With r²SCAN, we obtain for α-V2Zn2O7 a net magnetic moment μ of 0.00 μ_B/atom.
With r²SCAN solubility by mass action in a pair-diffusion simulation, we obtain for 20 nm of Si with 1×10²¹ cm⁻³ P on 1×10¹⁸ cm⁻³ B, after 0.002 s at 1250 °C a N_active at the surface of 33.8 10¹⁹ cm⁻³.
Calculations on the (010) facet of orthorhombic Ga2NiTb (#63) with RPBE yield a ΔE_ads of undissociated N2 at the RPBE level of -0.27 eV.
With r²SCAN+rVV10, we obtain for triclinic Re2Bi5NaO16 (#2) an enthalpy of formation of -1.49 eV atom⁻¹.
With r²SCAN+U ΔSCF estimate, scaled to measurement, we obtain for K2GeF6 (P63mc) (site: K2) an estimated lowest Eu²⁺ 4f→5d absorption energy of 4.02 eV.
Calculations on O in Al39Ga8In1N48 with VASP (PBEsol, Makov-Payne) yield a depth of the (+/−) level of -0.431 eV and a Franck-Condon ionization energy of 0.223 eV.
With r²SCAN+U ΔSCF, we obtain for orthorhombic BaCsI3 (#63) a Eu²⁺ Stokes shift of 0.16 eV and a depth of the Eu²⁺ 5d level below the conduction band minimum of 0.67 eV.
With PBE, we obtain for the (10-13) surface of BaY2Au3Si3 (P-6m2) a surface energy of 0.92 J/m².
Calculations on orthorhombic Re2LuBC (#63) with LDA yield a mean atomic volume of 12.6 Å3/atom.
With r²SCAN+rVV10, we obtain for orthorhombic CdI2O6 (#41) a calculated smallest direct gap of 3.17 eV.
Calculations on the (101) surface of BaNiGe (Pnma) (no spin) with r²SCAN yield a surface energy of 0.67 J/m².
With r²SCAN, we obtain for Ru: the Ru(0001) surface with 1 Cl, 1 O and 2 H added, structure 08bd7f a relative energy (starting structure = 0) of -0.18 eV.
With our DFT code (r²SCAN-D4), we obtain for the BPO4 cancrinite framework at a temperature of 300 K and a pressure of 2.5 bar (adsorptive: pure CF4) a negative of the adsorption enthalpy of 36.7 kJ/mol.
Calculations on the (100) facet of cubic Be2PtPd (#225) with PBE yield a surface energy of 1.73 J/m².
With r²SCAN, we obtain for tetragonal PtPbS2 (#90) an enthalpy of formation of -0.50 eV atom⁻¹.
Calculations on suredaite (SnPbS3) with r²SCAN+rVV10 yield a calculated density of 5.96 g/cm³, an E_compound − E_competing phases of -17 meV/atom and a cohesive energy (E_coh) of 3.76 eV atom⁻¹. In experiments on SnPbS3 (Pnma), the density is 5.96 g/cm³ (orthorhombic).
With r²SCAN, we obtain for orthorhombic Pt2AcSi (#63) a net magnetic moment μ of 0.00 μ_B/atom.
With r²SCAN, we obtain for YCu2O2Cl (Cmmm) a calculated density of 4.63 g/cm³ and a cohesive energy (E_coh) of 5.03 eV atom⁻¹.
With PBE, we obtain for GaMo2C MAX phase (#194) a calculated density of 8.46 g/cm³, an E_compound − E_competing phases of 15 meV/atom, a cohesive energy (E_coh) of 5.91 eV atom⁻¹ and a total density of states (TDOS) at EF of 0.58 per eV per atom. Experiment gives GaMo2C (P63/mmc) a density of 8.79 g/cm³ (theoretical density from lattice parameters).
Calculations on triclinic InPbF7 (#2) with r²SCAN+rVV10 yield a calculated density of 6.24 g/cm³, an E_compound − E_competing phases of 21 meV/atom and a cohesive energy (E_coh) of 3.74 eV atom⁻¹.
With r²SCAN+D4, we obtain for rhombohedral ThSiN (#166) a calculated density of 7.93 g/cm³ and an E_compound − E_competing phases of -42 meV/atom.
Calculations on a diamond-cubic carbon layer with a thickness of 10 µm and a doping concentration of 2×10¹⁶ cm⁻³ with PBEsol yield a formation energy relative to the binaries of 0.0 meV/atom.
Calculations on MoS2: monolayer MoS2 with 2 Mo and 1 Pd added, structure 09b375 with our DFT code (PBEsol) yield a relative energy (starting structure = 0) of -2.49 eV.
Calculations on triclinic CoSr2SbO6 (#2) with r²SCAN (remark: the magnetic order is undecided) yield a net magnetic moment μ of 0.00 μ_B/atom.
With r²SCAN, we obtain for As in Si(001) (strain −3.9%, Δμ_H = −0.22 eV) a surface free energy γs of 0.511 J/m², a surface-clearing potential of -1.03 eV, a mean surface stress ⟨f⟩ of 1.05 N/m, a phase-boundary distance of 0.12 eV and a ΔE_seg of -0.905 eV.
With r²SCAN+rVV10, we obtain for Ba2SbH (R-3m) a calculated density of 5.05 g/cm³, an E_compound − E_competing phases of 202 meV/atom and a cohesive energy (E_coh) of 3.32 eV atom⁻¹.
With r²SCAN, we obtain for rhombohedral GaPd3Ca2 (#166) an enthalpy of formation of -0.81 eV atom⁻¹.
Calculations on Ti2Nb4O2N5 (P-3m1) with r²SCAN yield an enthalpy of formation of -1.83 eV atom⁻¹.
With r²SCAN, we obtain for orthorhombic RhNi7Ce2P (#38) (remark: the magnetic order is undecided) a net magnetic moment μ of 0.00 μ_B/atom.
With learned potential, on a structure that it relaxed and DFT didn't, we obtain for the (10-12) surface of NdNiSb (P63/mmc) an E_ads(H) (MLIP relaxation and energy) of -1.07 eV, a MLIP adsorption energy of CH3 (MLIP-relaxed structure) of -0.30 eV and a ΔE_ads(H) − ΔE_ads(CH3) (MLIP energies, MLIP-relaxed geometry) of -0.77 eV.
With r²SCAN+rVV10, we obtain for the (011) surface of MgHF (Pmn21) a surface energy of 0.75 J/m².
Calculations on CdGeO3 ilmenite (#148) with HSE06 yield a mean atomic volume of 11.3 Å3/atom. In the lab, CdGeO3 (C2/c) shows a volume of 12.98 Å³/atom (diffraction).